r²SCAN predicts that AuGaZn (P6̄2m) has an atomic volume of 16.7 Å³/atom. LDA predicts that CSi₃ (P3̄m1) has an atomic volume of 14.2 Å³/atom. HISS predicts that gadolinium orthovanadate (P4/nbm) has an atomic volume of 12.0 Å³/atom. Measurements on GdVO4 (I41/amd) find a volume of 13.86 Å³/atom (293 K, diffraction). HSE predicts that AsBiMg₂Rb₂ (P4mm) has an atomic volume of 32.3 Å³/atom. GGA-PBEsol predicts that Ba₂LuO₆P (Fm3̄m) (+1.6% biaxial strain in the (001) plane) has an atomic volume of 12.7 Å³/atom. r²SCAN gives CdPd₄Sc (F4̄3m) an atomic volume of 17.0 Å³/atom. PET-OMat-S (machine-learned potential) predicts that Sr2Al2O5 (C2/m) has an atomic volume of 13.2 Å³/atom. HSE predicts that C₂TiW₂ (Immm) has an atomic volume of 11.6 Å³/atom. PET-OMat-S (machine-learned potential) gives O₈Si₃Sn (Pmmm) an atomic volume of 9.2 Å³/atom. r2SCAN+D3(BJ) predicts that H₂NNa (P4̄2₁m) (-1.5% biaxial strain in the (001) plane) has an atomic volume of 9.2 Å³/atom. Experiment gives unstrained H2NNa (Fddd) a volume of 11.79 Å³/atom (diffraction). N12 predicts that BIn₃N₃P (P3m1) (-1% biaxial strain in the (11-20) plane) has an atomic volume of 14.4 Å³/atom. GGA-PBEsol predicts that Hf₃MoSi₂ (Cmmm) has an atomic volume of 17.0 Å³/atom. r²SCAN gives Mg₂S₃TeZn₂ (R3m) an atomic volume of 23.4 Å³/atom. PET-OMat-S (machine-learned potential) predicts that C₃Ge₂Pb₅ (I4̄m2) has an atomic volume of 24.4 Å³/atom. SevenNet-0 (machine-learned potential) gives CuAl2Se3I (Cm) an atomic volume of 25.9 Å³/atom. HSE06+D3(BJ) predicts that HfZrTiSe6 (P312) has an atomic volume of 22.6 Å³/atom.